Calculated properties

formula & space group & system & method & remark & result & expt. \\
\hline
Sn2Ni3Ag3 & R3m, No. 160 & - & PET-OMat-S (machine-learned potential) & - & lowest optical-branch frequency at the BZ center (negative for an imaginary mode) 29.27 1/cm & - \\
NbAlBa2Se6 & P4/mmm, No. 123 & - & PET-OMat-S (machine-learned potential) & without LO-TO splitting & maximum zone-center phonon frequency (no LO-TO splitting) 215 1/cm & - \\
sphalerite (ZnS) & - & ε_[111] = +1%, uniaxial & PW91 & - & cell volume per atom 20.6 Å³/atom & unstrained ZnS (F-43m): volume 19.84 Å³/atom (diffraction) \\
In2O3 & P3_121, No. 152 & +1% equibiaxial strain in (11-20) & r²SCAN & - & a 5.393 Å; cell length c 7.463 Å; crystallographic density D_x 7.429 g/cm^3; average nearest-neighbor distance 2.136 Å; shortest O nearest-neighbour distance 2.118 Å; longest O–neighbour distance in the first coordination sphere 2.276 Å & unstrained In2O3 (phase not stated): density 7.179 g/cm³ (cubic) \\
Al5N2P2As & Cm, No. 8 & - & PBE & - & average distance from the Al site to its first coordination shell 2.113 Å & - \\
perovskite TaSrNO2 & I4/mcm, No. 140 & +3% equibiaxial strain in (100) & r²SCAN & - & computed electronic band gap 1.30 eV & unstrained TaSrNO2 (I4/mcm): band gap 2.1 eV \\
SnGeSi2O8 & I-4m2, No. 119 & - & PBEsol & without LO-TO splitting & maximum zone-center phonon frequency (no LO-TO splitting) 1046 1/cm & - \\
antiferrodistortive TiSrO3 & - & -1% equibiaxial strain in (001) & PBE & - & lowest optical-branch frequency at the BZ center (negative for an imaginary mode) -149.6 1/cm & - \\
WTe2 & - & freestanding sheet & WC & - & CBM depth below vacuum 3.68 eV & - \\
FePt2Ni & P4/mmm & - & PBEsol & - & near-Fermi-level density of states (DOS, window half-width ≈ 0.2 eV) 0.869 states/eV per atom; avg. Fermi velocity v_F 3.492 10⁵ m/s; DOS spin polarization near E_F -53.65 %; maximum atom-resolved spin moment 3.105 μ_B & - \\
InTe & Pnnm & - & AM05 & doubtful: it relaxed to a cell whose proportions differ from the given one's by over 8% & computed electronic band gap 0.00 eV & InTe (I4/mcm): band gap 0.22 eV (polycrystal, optical absorption) \\
Bi3InTe3 & R3m, No. 160 & - & optB88-vdW & - & formation energy from the elements -0.11 eV/atom & - \\